DFT results

cubic Cu1 Ge1 Rh2 (Fm-3m)
functional: rSCAN
volume: 13.1 Å^3/atom

orthorhombic C1 Hf3 N2 Nb1 (Imm2)
functional: PET-OMAD-S (machine-learned potential)
volume: 12.9 Å^3/atom

tetragonal Ce2 In8 Pd1 (P4/mmm), P = 1 GPa
functional: GGA-PBEsol
volume: 23.3 Å^3/atom

cubic Ca1 Pb3 (Pm-3m), biaxially strained by -1% in the (001) plane
functional: PET-OMat-S (machine-learned potential)
volume: 30.5 Å^3/atom
observed: unstrained Ca1 Pb3 (Pm-3m): volume 29.25 Å³/atom (diffraction)